A neutral molybdenum vacancy (V_Mo) (site 3 of 3) in Mo3 Te8 Ti1 (Pmm2, orthorhombic) (24-atom supercell, referenced to the pure elements) was studied in r2SCAN+rVV10+SOC (remark: doubtful: it includes the strain energy of another functional's geometry), where its defect formation enthalpy ΔHf equals 1.9 eV.
A neutral oxygen vacancy (V_O) (site 3 of 4) in Ba1 O6 Pb1 Zr2 (Cm, monoclinic) (cell size N_atoms = 30) was studied in LC-ωPBE, where its calculated HOMO-LUMO gap equals 6.408 eV.
Within r2SCAN+D3(BJ), a neutral lanthanum vacancy (V_La) in Hf1 La1 N1 O2 (I2_12_12_1, orthorhombic) (30-atom supercell, referenced to the pure elements) (remark: doubtful: it includes the strain energy of another functional's geometry) is found to have a defect formation enthalpy ΔHf of 10.1 eV.
Within HSE06@PBE, an atomically thin sheet of ordered In0.75Ga0.25Se0.5S0.5 (Pm, monoclinic) (1 monolayer) (remark: doubtful) is found to have an ionisation energy of 6.6 eV.
A neutral nickel vacancy (V_Ni) in Ge1 Ni1 P3 (Cc, monoclinic) (30-atom supercell, referenced to the pure elements) was studied in DFT (r2SCAN), where its defect formation enthalpy ΔHf equals 2.1 eV.
Cadmium-site gallium (Ga_Cd) in Cd1 Se2 Sn1 (P4/mmm, tetragonal) (site fraction 1/8) was studied in DFT (r2SCAN), where its density of states N(E) averaged over approximately EF ± 0.4 eV equals 0.171 states/eV per atom.
Within DFT (r2SCAN), Ge3 Si1 Sn2 (Pmm2, orthorhombic) is found to have a lattice parameter a of 4.164 angstrom, a unit cell dimension b of 12.67 angstrom and a lattice parameter c of 5.938 angstrom.
A neutral titanium vacancy (V_Ti) (next to 8 Al and 4 Ti) in Al10 Nb3 Ti3 (Cmmm, orthorhombic) (32-atom supercell, referenced to the pure elements) was studied in MACE-MPA-0 (machine-learned potential), where its defect formation enthalpy ΔHf equals 1.7 eV.
B4 La2 Mn3 Ti1 (C222, orthorhombic) was studied in DFT (r2SCAN) (remark: doubtful), where its calculated band gap Eg equals 0.0 eV.
Within DFT (r2SCAN), yttrium-site lutetium (Lu_Y) in ordered YSc1.5In1.5N4 (C2/m, monoclinic) (site fraction 1/4) is found to have a lattice parameter a of 10.35 angstrom, a unit cell dimension b of 4.670 angstrom, a lattice parameter c of 9.354 angstrom, an avg. dopant–NN distance (6 neighbors) of 2.319 angstrom and a relative change in mean atomic volume of -0.691 %.
Within vdW-DF-C09, Ag2 Mg4 Sr1 (P4_2/mnm, tetragonal) (remark: doubtful: it includes the strain energy of another functional's geometry) is found to have a heat of formation of -0.2 eV/atom.
A (010) film of MnPdTe4 (about 8 Å thick ({11-20} on the underlying hexagonal axes), with Cd for the outermost Mn) was studied in hybrid DFT (HSE06), where its magnetic moment per atom equals 0.3 Bohr magnetons per atom.
Nickel-site iron (Fe_Ni) in Ag1 In1 Ni4 (F-43m, cubic) (site fraction 1/16) was studied in PET-OMat-S (machine-learned potential), where its substitutional energy equals 0.2 eV.
Within HISS, Cu3 Nb2 O8 (P-1, triclinic) (remark: not the ground state; doubtful) is found to have a calculated largest energy gap near the Fermi level of 3.903 eV. Experimentally, Cu3 Nb2 O8 (P-1) has a band gap of 2.5 eV (film, 145 nm, 295 K, UV-vis absorption edge).
Within DFT-PBEsol, a (010)-oriented film of Ni5 Ti1 (~10 Å thick, outermost Ni replaced by Au) is found to have a density of states N(E) averaged over approximately EF ± 0.2 eV of 0.615 states/eV per atom.
Within hybrid DFT (HSE06), a (11-20)-oriented surface of Cd1 Pb2 Se4 Sn1 (R3m, rhombohedral) (d_slab = 4.2 Å) is found to have a calculated band gap Eg of 2.2 eV.
Within hybrid DFT (HSE06), S1 Se2 Sr6 Te3 (Cm, monoclinic) (remark: doubtful) is found to have an electron band mass of 0.37 mₑ.
Within hybrid DFT (HSE06), a neutral palladium vacancy (V_Pd) (next to 7 Ga, 1 Hf and 6 Pd) in Ga2 Hf1 Pd3 (P-3m1, trigonal) (cell size N_atoms = 36) is found to have a density of states N(E) averaged over approximately EF ± 0.4 eV of 0.343 states/eV per atom.
Within rVV10, indium-site bismuth (Bi_In) (site 1 of 2) in In3 Te4 (R-3m, rhombohedral) (site fraction 1/12) is found to have a density of states N(E) averaged over approximately EF ± 0.4 eV of 0.349 states/eV per atom.
A neutral magnesium interstitial (Mg_i) in Cu1 Ga1 Mg4 (C2/c, monoclinic) (cell size N_atoms = 24) was studied in GAM, where its density of states N(E) averaged over approximately EF ± 0.4 eV equals 0.353 states/eV per atom.
Indium-site gallium (Ga_In) in Fe2 Hf3 In3 (P31m, trigonal) (site fraction 1/9) was studied in DFT (r2SCAN), where its lattice parameter a equals 7.209 angstrom, its lattice parameter c equals 3.227 angstrom, its avg. dopant–NN distance (12 neighbors) equals 2.985 angstrom and its relative change in mean atomic volume equals -1.250 %.
Within DFT (LDA), a (100)-oriented surface of Pt2 Pu1 Si2 (P4/nmm, tetragonal) (d_slab = 6.3 Å) (remark: not the ground state; doubtful: it includes the strain energy of another functional's geometry) is found to have a surface energy of 1.7 J/m².
Within DFT (r2SCAN), the (001) surface of TiFeP (Pnma) (6.7 Å film) (remark: doubtful) is found to have a work function of 3.9 eV.
Na substituting for Ti in TiAl2 (Cmmm) (1 in 12) was studied in DFT (r2SCAN), where its density of states N(E) averaged over approximately EF ± 0.4 eV equals 0.460 states/eV per atom.